Computed values

orthorhombic FeLaO3 (space group #62); r²SCAN+D3; theoretical band gap 1.7 eV
chalcopyrite MnGeP2; r2SCAN meta-GGA; theoretical minimum direct band gap 1.41 eV
B1 RbCl; vdW-DF3-opt2; second-order elastic constant C33 45.9 GPa; second-order elastic constant C44 4.6 GPa; second-order elastic constant C66 4.6 GPa; vs measured: C44 4.7 GPa (295 K)
H-form P4O10; PET-MAD (a learned potential that was trained on r²SCAN), at its own relaxed structure and not DFT's; formation energy from the elements -2.1 eV/atom; vs measured: formation enthalpy -2984 kJ/mol (hexagonal, 298 K)
NiNb2O6 (space group Pbcn); revTPSS; Ni spin moment 1.56 Bohr magnetons
In2Na2GeSe6 (space group #9); r²SCAN+D3; volume 28 Å³ per atom; vs measured: volume 28.33 Å³/atom (293 K, diffraction)
HfAu3 intermetallic (space group #59); DFT-LDA; volume 17 Å³ per atom
FePS3 (space group C2/m); DFT-LDA (remark: the same as without the splitting, since it is a metal in LDA); frequency of the highest optical mode at Γ with LO–TO splitting 476 cm⁻¹
AlB2-type TiB2 (space group #191); r²SCAN+D3; formation energy from the elements -1.2 eV/atom; vs measured: formation enthalpy -323.9 kJ/mol, or -1.119 eV/atom
sodalite-type WAl6Ca4O16 (space group #217); LAK; second-order elastic constant C33 117 GPa; second-order elastic constant C44 57.9 GPa; second-order elastic constant C66 57.9 GPa
V2Ba2Te2O11 (space group #11), r²SCAN-relaxed geometry; r²SCANh; theoretical band gap 4.3 eV
benitoite-type TiBaSi3O9; SCAN; length of lattice vector a 6.635 Å; c 9.778 Å; vs measured: a = 6.61, c = 9.72 Å (benitoite)
Nb2SnC MAX phase (space group P63/mmc); DFT (PBEsol); length of lattice vector a 3.229 Å; c 13.771 Å; vs measured: a = 3.245, c = 13.77 Å (hexagonal H-phase (Cr2AlC type, MAX phase), ceramic, powder X-ray diffraction)
CeSi (space group Pnma); optB86b-vdW; length of lattice vector a 8.171 Å; unit-cell parameter b 3.867 Å; c 5.824 Å; vs measured: a = 8.301, b = 3.966, c = 5.965 Å (295 K, neutron powder diffraction, on the paper's own axes)
La4InSbS9 (space group P41212); B3LYP (remark: it relaxed far from the starting structure); theoretical minimum direct band gap 3.58 eV; vs measured: optical gap 2.07 eV
D019 Al3La; AM05; formation energy from the elements -0.4 eV/atom; vs measured: formation enthalpy -176 kJ/mol (powder, direct calorimetry)
Ru2TiGe (space group Fm-3m); r²SCAN+D3; volume 14 Å³ per atom
AuCl3 (gold chloride) (space group #14); PET-OMat (a learned potential that was trained on PBE), at its own relaxed structure and not DFT's; volume 34 Å³ per atom; vs measured: volume 26.81 Å³/atom (diffraction)
covellite CuS; PBE0; theoretical band gap 0.0 eV
Ag2NbS8P2 (space group #62), r²SCAN-relaxed geometry; G₀W₀@r²SCAN, plus r²SCAN's shift by spin-orbit coupling; theoretical minimum direct band gap 2.93 eV
GaTb4SbS9 (space group #41); BLYP; formation energy from the elements -1.6 eV/atom
defect chalcopyrite Ga2CdS4 (space group #82); r²SCAN0; volume 23 Å³ per atom; vs measured: volume 22.37 Å³/atom (diffraction)
Gd2CuO4 (gadolinium copper oxide) (space group #139); r²SCAN+rVV10; binding energy per atom relative to free atoms 6.38 eV/atom
cassiterite (SnO2); HSE06 hybrid DFT; theoretical minimum direct band gap 2.93 eV; vs measured: band gap 3.6 eV (300 K, optical)